Calculated properties

| Formula | Space group | System | Theory | Remark | Work function [eV] | experimental value |
|---|---|---|---|---|---|---|
| orthorhombic ordered W$_{0.6}$Mo$_{0.4}$(010) surface | Fmmm, No. 69 | 8.9 Å thick | optB88-vdW | - | 5.03 | - |
| VSeTe | P-3m1 | sheet, 1 layer | rev-vdW-DF2 | doubtful | 5.47 | - |
| PdAuSn8 | C222 | (010) surface, 17.3 Å film | revPBE | - | 3.86 | - |
| rock-salt tantalum carbide(110) surface | Fm-3m, No. 225 | 7.8 Å thick | r²SCAN+D3(BJ) | - | 3.92 | TaC (Fm-3m): work function = 3.7 eV (approximate, in vacuum) |
| rhombohedral SiC (silicon carbide) | R-3m, No. 166 | (11-20) face, 7.7 Å thick | DFT-PBE | - | 4.83 | SiC (hexagonal (listed as wurtzite), P63mc): work function = 4.4 eV |
| La3Y | P63/mmc | (0001) surface, 9.0 Å film | DFT-PBE | - | 3.17 | - |
| HfMoAs4 | Cm | (010) surface, 8.4 Å film | DFT-PBEsol | - | 4.50 | - |
| orthorhombic ordered WGe$_{0.5}$Si$_{1.5}$(010) surface | Cmmm, No. 65 | 11.9 Å thick | DFT-PBEsol | - | 4.46 | - |
| tetragonal FeCoPd(100) surface | I4mm, No. 107 | 4.3 Å thick | DFT-PBE | - | 4.31 | - |
| trigonal CoCuGa$_{3}$(11-20) surface | P3m1, No. 156 | 8.2 Å thick | DFT-PBE | - | 4.57 | - |
| rock-salt lanthanum phosphide(001) surface | Fm-3m, No. 225 | 15.1 Å thick | DFT-PBEsol | - | 3.54 | - |
| tetragonal Fe$_{2}$CoO$_{3}$(001) surface | I4/mmm, No. 139 | 6.3 Å thick | DFT-PBE | - | 3.39 | - |
| hexagonal TiSSe | P6$_{3}$mc, No. 186 | 2D slab, 5-layer stack | DFT (LDA) | doubtful | 5.68 | - |
| tetragonal ZrNi$_{4}$As$_{2}$(001) surface | P4$_{2}$/mnm, No. 136 | 5.6 Å thick | WC | - | 4.35 | - |
| rock-salt NbC | Fm-3m | (001) surface, 9.0 Å film | DFT-PBE | - | 3.55 | NbC (Fm-3m): work function = 4.02 eV (298 K) |
| CuO (cupric oxide) | - | thin film exposing the (101) face, roughly 8 Å in thickness, outermost O sites occupied by Se | DFT (r2SCAN) | doubtful: the cells may be in different spin or electronic states, so their differences needn't come from the stated change | 5.03 | - |
| B2 ScRh(110) surface | - | 6.8 Å thick | DFT (r2SCAN) | doubtful | 4.05 | - |
| monoclinic HfTa$_{2}$NbC$_{4}$(010) surface | C2/m, No. 12 | 7.9 Å thick | DFT-PBEsol | - | 3.83 | - |
| Ag3Sn | - | (100) film, about 7 Å thick, with Pd for the outermost Ag | r²SCAN+SOC | doubtful | 4.51 | - |
| monoclinic CrMnAlSb(001) surface | P2$_{1}$, No. 4 | 9.9 Å thick | DFT-PBEsol | - | 4.25 | - |
| cubic Ti (titanium) | Fm-3m, No. 225 | (001) face, 6.2 Å thick | DFT-PBE | - | 3.95 | Ti (P63/mmc): work function = 4.09 eV (thermionic emission) |
| tetragonal MgIn(110) surface | P4/mmm, No. 123 | 9.3 Å thick | DFT-PBEsol | - | 3.98 | - |
| monoclinic TaMoSe$_{4}$ | C2/m, No. 12 | 2D slab, 3-layer stack | DFT (LDA) | - | 5.79 | - |
| HfTaSi | Pnma | (010) surface, 3.6 Å film | optB88-vdW | - | 3.95 | - |
| GeSb$_{2}$SeTe$_{3}$ | - | Cl incorporated on the Te sublattice (Cl$_\text{Te}$) (next to 3 Sb) in a sheet, 1 out of 12 | DFT-PBEsol | doubtful | 4.60 | - |
| tetragonal RuCoSi$_{2}$(110) surface | P4/mmm, No. 123 | 8.1 Å thick | WC | - | 4.77 | - |
| orthorhombic PtSn$_{4}$(001) surface | Ccce, No. 68 | 9.8 Å thick | DFT (LDA) | - | 4.54 | PtSn4 (orthorhombic PtSn4, Ccce): work function = 4.7 eV (film, (010) face, photoemission secondary electron cut-off) |
| NiAl (nickel monoaluminide) | - | thin film exposing the (11-20) face, approximately 8 Å thick, {110} in cubic notation | rev-vdW-DF2 | - | 4.50 | - |
| TiMoGeSi3 | C2 | (100) surface, 8.3 Å film | DFT-PBE | - | 4.47 | - |
| hexagonal Nb$_{3}$CN$_{2}$(11-20) surface | P-6m2, No. 187 | 6.0 Å thick | r²SCAN+D3(BJ) | - | 4.07 | - |
| Nb3B2 | P4/mbm | (100) surface, 6.2 Å film | r²SCAN+rVV10 | - | 3.95 | Nb3B2 (P4/mbm): work function = 3.37 eV (298 K) |
| orthorhombic NbSn$_{2}$(010) surface | Fddd, No. 70 | 4.9 Å thick | DFT-PBEsol | - | 4.06 | - |